bcc Fe (111), 5.7 Å thick / PBE / net spin moment: 2.66 μB/atom
trigonal HgZnSeS in P3m1, #156 / r²SCANh / computed VBM–CBM gap: 0.75 eV
ordered chalcopyrite ZnSnP2 / PBE / computed VBM–CBM gap: 0.92 eV; vs lab value: band gap = 1.69 eV (295 K, band-to-band photoluminescence)
Ti2MoReS8 in Pmm2 / PBE+D3(BJ) / ΔHf: -1.04 eV atom⁻¹
BiSbTe2Se, sheet / PET-OMat-S (machine-learned potential) / E_mix (reference: BiSbTe3 and BiSbSe3 sheets of the same type): 13.12 meV per atom
rhombohedral InGaAsSb in R3m, #160, Cd_Ga, 1-in-7 replacement / WC / electronic density of states near the Fermi level (within about 0.4 eV): 0.134 states/eV per atom
BaZnF4 in Cmc21, (010) surface, 21.8 Å film / B3LYP / VBM depth below vacuum: 8.97 eV
monoclinic Mg2ZnO3 in P21/m, #11 / PBEsol / computed maximum gap around the Fermi energy: 3.031 eV / computed energy gap between occupied and unoccupied states: 3.031 eV
VO2, (100) film, ca. 11 Å thick, outermost oxygen exchanged for selenium / vdW-DF2 / computed VBM–CBM gap: 0.00 eV
WC-type TaC (11-20) in P-6m2, #187, 6.0 Å thick / r²SCAN+SOC / electronic density of states near the Fermi level (within about 0.2 eV): 0.470 states/eV per atom
orthorhombic LuAgSe2 (001) in P212121, #19, 20.1 Å thick / HSE06@PBE / computed VBM–CBM gap: 2.24 eV
ZrGe in Fm-3m, (001) surface, 10.8 Å film / PBE / vacuum work function: 4.29 eV